First-principles data

According to hybrid DFT (HSE06), a sheet of Hf2PtSe4Te2 has a unit-cell parameter a of 3.832 Å, a lattice parameter b of 19.27 Å and a distance between the outermost atomic planes of 3.452 Å.
At the DFT (r2SCAN) level, hexagonal NbSi2 shows a unit-cell parameter a of 4.794 Å, a unit cell dimension c of 6.575 Å, a ρ of 5.676 g/cm3, a mean nearest-neighbor separation of 2.574 Å and a shortest interatomic distance d_min of 2.556 Å. In experiments on it, a = 4.79, c = 6.583 Å (hexagonal, powder, X-ray diffraction) and the density is 5.54 g/cm³ (C40).
According to DFT (r2SCAN), Co substituting for Pt in PtIn6 in P4/mmm (1 in 4) has a unit-cell parameter a of 4.560 Å, a unit cell dimension c of 8.121 Å, a doped-site bond distance d_avg, averaged over the 8 nearest neighbours of 2.693 Å and a change in average atomic volume of -1.399 %.
At the DFT (r2SCAN) level, Ca2Zn2Bi3 in P-1 shows a unit-cell parameter a of 4.611 Å, a lattice parameter b of 8.776 Å and a unit cell dimension c of 10.43 Å.
At the DFT (r2SCAN) level, LaAgS2O8 in P-3m1 shows a unit-cell parameter a of 5.191 Å, a unit cell dimension c of 7.671 Å, a ρ of 4.071 g/cm3, a mean nearest-neighbor separation of 1.646 Å and an average distance between S and its 4 nearest neighbours of 1.477 Å.
According to DFT (r2SCAN), intermetallic Y3ZnAl2 in P4/mmm has a unit-cell parameter a of 3.552 Å and a unit cell dimension c of 11.01 Å.
At the DFT (r2SCAN) level, intermetallic Ti6CrGa5 in Immm shows a unit-cell parameter a of 3.979 Å, a lattice parameter b of 7.572 Å, a unit cell dimension c of 12.11 Å, a ρ of 6.263 g/cm3, a mean nearest-neighbor separation of 2.691 Å and a shortest interatomic distance d_min of 2.628 Å.
According to DFT (r2SCAN), a S atom occupying a Se lattice site (site 4 of 7) in ordered Pb3SnSe3.5Te0.5 in Pm (1-in-14 replacement) has a unit-cell parameter a of 10.68 Å, a lattice parameter b of 4.359 Å, a unit cell dimension c of 10.85 Å, a doped-site bond distance d_avg, averaged over the 6 nearest neighbours of 3.055 Å and a change in average atomic volume of -0.261 %.
At the DFT (r2SCAN) level, Se substituting for S (next to 4 Ba and 2 La) in Ba5La3S8 in R-3m (1 in 16) shows a unit-cell parameter a of 8.734 Å, a unit cell dimension c of 21.70 Å, a doped-site bond distance d_avg, averaged over the 6 nearest neighbours of 3.154 Å and a change in average atomic volume of 0.728 %.
At the hybrid DFT (HSE06) level, cubic CaGeO3 perovskite in Pm-3m shows a unit-cell parameter a of 3.731 Å, a ρ of 5.139 g/cm3, a mean nearest-neighbor separation of 2.020 Å and an average distance between Ge and its 6 nearest neighbours of 1.865 Å. When CaGeO3 (perovskite, Pnma) is measured, the density is 5.17 g/cm³.
At the DFT (r2SCAN) level, francium nickel chloride (Fr2NiCl6) in Fm-3m shows a unit-cell parameter a of 10.44 Å.
At the DFT (r2SCAN) level, iron silicide (FeSi) in Pm-3m shows a unit-cell parameter a of 2.727 Å, a ρ of 6.873 g/cm3, a mean nearest-neighbor separation of 2.362 Å and a shortest interatomic distance d_min of 2.362 Å. Experiment gives FeSi (Pm-3m) a = 2.77 Å (film, X-ray diffraction). Experiment gives FeSi (cubic, P213) a density of 6.21 g/cm³.